At the DFT (r2SCAN) level, the (11-20) surface of MgSiN2 in P3m1 (7.7 Å film) shows an E_vac − E_CBM of 2.82 eV. According to PET-MAD-S 1.6 (machine-learned potential), LaHg2 in P6/mmm has a V/N of 26.5 Å^3/atom. Experimentally, it has a volume of 25.83 Å³/atom (diffraction). According to DFT (r2SCAN), a V(N)[0] center (site 1 of 3) in In2ScN3 in Cmc21 (24-atom host supercell) (remark: doubtful: the moment doesn't fit the electron count, so bands are partly filled on this k-mesh) has a calculated largest Eg near the Fermi energy of 1.139 eV and a calculated occupied-unoccupied gap of 0.000 eV. At the DFT (PBEsol) level, a N(P) center (next to 3 Al and 1 In) in ordered In0.625Al0.375P0.25Sb0.75 in Pm (1 out of 4) shows a substitution energy of 0.81 eV. According to DFT (PBEsol), hcp metallic rhodium(10-11) surface in P63/mmc (8.2 Å thick) has a mean NN distance of 2.627 angstrom, a slab thickness between the outermost nuclei of 6.357 angstrom and a smallest interatomic separation of 2.618 angstrom. At the DFT (r2SCAN) level, the (001) surface of rutile HfO2 in P42/mnm (8.0 Å film) shows an E_vac − E_CBM of 1.65 eV. In experiments on HfO2 (phase not stated), the electron affinity is 2.5 eV. At the r2SCAN+D3(BJ)-ATM+SOC level, a V(W)[0] center in hexagonal tungsten silicide (27-atom host supercell) shows a calculated occupied-unoccupied gap of 0.000 eV. At the DFT (PBE) level, I substituting for Te (site 2 of 2) in Pb4SnSe3Te2 in Cm (1 in 6) shows a cell length a of 7.728 angstrom, a b of 4.424 angstrom, a c-axis length of 18.86 angstrom, a ⟨dNN⟩ (dopant site, 6-fold coordination) of 3.430 angstrom and a ΔV_atom/V_atom of 0.959 %. At the MACE-MPA-0 (machine-learned potential) level, InCu3O2 in R-3m shows a lowest ω_opt(Γ) (< 0 if imaginary) of 37.46 1/cm. At the DFT (PBE) level, t-tellurium shows a V/N of 35.1 Å^3/atom. Experiment gives Te (P3121) a volume of 34.00 Å³/atom (diffraction). At the DFT (PBE) level, LaPt2GeSi(010) surface in Pmm2 (6.5 Å thick) shows a work function φ of 3.80 eV. At the rev-vdW-DF2 level, 3R-molybdenum(IV) sulfide in R3m shows a V/N of 17.8 Å^3/atom. As measured, it has a volume of 17.68 Å³/atom (diffraction). At the PW91 level, a V(Y)[0] center in Cs2AgYF6 in Fm-3m (40-atom host supercell, chemical potentials taken from the elemental phases) (remark: doubtful: it includes the strain energy of another functional's geometry) shows a ΔEf of 11.32 eV. According to r2SCAN+rVV10, a V(Se)[0] center (site 2 of 3) in ordered Zr0.5Ti0.5Se1.5Te0.5 in Pm (24-atom host supercell) has a N(E) within ~0.4 eV of EF of 0.376 states/eV per atom. At the DFT (PBEsol) level, RuNi in R-3m shows a calculated energy gap of 0.00 eV. At the MACE-MPA-0 (machine-learned potential) level, PdInSn(11-20) surface in P3m1 (8.6 Å thick) shows a specific surface energy of 0.55 J/m^2. At the r2SCAN+D4 level, Ba3N in P63/mcm shows a N(E) within ~0.4 eV of EF of 0.769 states/eV per atom. At the MACE-MPA-0 (machine-learned potential) level, a sheet of Hf2TiS6 in C2/m (1 layer) (remark: doubtful: it includes the strain energy of another functional's geometry) shows a heat of formation of -1.48 eV/atom. At the DFT (r2SCAN) level, YSn3 in Pm-3m shows a ⟨vF⟩ of 7.944 10⁵ m/s. At the DFT (PBEsol) level, TiTaGe2Si2 in F222 shows a cell length a of 4.889 angstrom, a b of 8.431 angstrom, a c-axis length of 8.669 angstrom, a density of 7.997 g/cm³, a mean NN distance of 2.572 angstrom and a smallest interatomic separation of 2.557 angstrom. According to DFT (PBE), Li2ClF(110) surface in P4/mmm (11.9 Å thick) (remark: doubtful: the cells may differ in a second way, such as a distortion that only some of them made, so their differences needn't come from the stated change) has a calculated direct band gap of 6.337 eV. At the DFT (r2SCAN) level, scheelite-type silver(I) perrhenate(001) surface (5.7 Å thick) shows a mean NN distance of 1.861 angstrom, a slab thickness between the outermost nuclei of 4.947 angstrom and a smallest interatomic separation of 1.731 angstrom. According to DFT (PBE), H2InCrO4 in Pm has a cell length a of 4.499 angstrom, a b of 3.164 angstrom and a c-axis length of 5.150 angstrom. At the DFT (PBEsol) level, ordered In0.5Ga0.5Te(11-20) surface in R-3m (6.4 Å thick) shows a specific surface energy of 0.42 J/m^2.